Simulation summary

AlN4Sc3 (I4/mmm), under 10 GPa pressure by r²SCAN => volume 10.3 Å³ per atom
CdHfN2 (R-3m), (0001) biaxial strain, ε = +0.8% by PET-OMat-S (machine-learned potential) => volume 13.0 Å³ per atom
InMgNi (I4mm) by r²SCAN => volume 16.6 Å³ per atom
AgAlCuSc (F-43m) by PBEsol => volume 15.9 Å³ per atom
La2NiZnC (P4/mmm) by HSEsol+SOC => volume 20.6 Å³ per atom
Al5InP3Sb3 (P3m1) by LDA => volume 24.7 Å³ per atom
AsAuPb (P3m1) by r²SCAN => volume 24.5 Å³ per atom
half-Heusler GePtTi (F-43m) by HSE06 => volume 17.4 Å³ per atom
Sc3As2S (P-3m1), +3.6% biaxial strain in the (0001) plane by PET-OMAD-S (machine-learned potential) => volume 19.7 Å³ per atom
CuMo4 (P-1) by EAM (force field) => volume 15.3 Å³ per atom
NaAu3SnTe4 (P-43m) by SevenNet-l3i5 (machine-learned potential) => volume 34.3 Å³ per atom
L12 InPt3 (Pm-3m) by r²SCAN => volume 16.2 Å³ per atom [experimental value: volume = 15.86 Å³/atom (diffraction)]
BaO2Zn (Cmcm) by WC => volume 15.3 Å³ per atom [experimental value: BaO2Zn (P3121): volume = 16.84 Å³/atom (diffraction)]
AlCu2Mo (P63/mmc) by r2SCAN+D3(BJ)-ATM => volume 13.6 Å³ per atom
scheelite SrWO4 (I41/a), -1.6% uniaxial strain along [110] by PBEsol => volume 14.3 Å³ per atom
Fe3NiTa2 (R-3m) by PBEsol => volume 12.5 Å³ per atom
Ge2S3Te (Pm) by rVV10 => volume 23.1 Å³ per atom
Li3NbO4 (I4/mmm), at 4.5 GPa by r2SCAN+SOC => volume 8.6 Å³ per atom [experimental value: Li3NbO4 (C2/m) at ambient pressure: volume = 9.39 Å³/atom (20 K, diffraction)]
In2O3 (C2/m) by r²SCAN => volume 13.2 Å³ per atom [experimental value: In2O3 (R-3c): volume = 12.61 Å³/atom (diffraction)]
Hg5S3SeTe (R3m) by PBEsol => volume 27.7 Å³ per atom
C4SiTa2W (P3m1), (0001) biaxial strain, ε = +0.8% by HSE06 => volume 12.9 Å³ per atom
Cd3STe3Zn (Pmm2), +2% uniaxial deformation along [001] by PBEsol => volume 30.0 Å³ per atom
cubic O3RbTa by r²SCAN => volume 13.1 Å³ per atom [experimental value: O3RbTa (C2/m): volume = 16.53 Å³/atom (diffraction)]
LuScTe2BrCl (Pmm2), +3% biaxial strain in the (001) plane by HSE06+D3 => volume 33.4 Å³ per atom
AlAs3Ga3P (R3m), under 2 GPa pressure by r²SCAN => volume 21.6 Å³ per atom
HgZn2Te3 (C2) by PET-OMat-S (machine-learned potential) => volume 28.9 Å³ per atom
L12 TiIr3 (Pm-3m), -1% biaxial strain in the (111) plane by MACE-MPA-0 (machine-learned potential) => volume 14.4 Å³ per atom [experimental value: unstrained TiIr3 (Pm-3m): volume = 14.21 Å³/atom (diffraction)]
La3ZnN (P4/mmm) by LDA => volume 23.3 Å³ per atom
Br4KRbTl2 (P2/m) by r2SCAN0 => volume 38.1 Å³ per atom
MnAu2 (I4/mmm) by r2SCAN+rVV10 => volume 16.4 Å³ per atom
O6Pb2Sn (C2/m) by N12 => volume 14.1 Å³ per atom
MnPt4Ta2V (Cmmm) by HSEsol => volume 14.9 Å³ per atom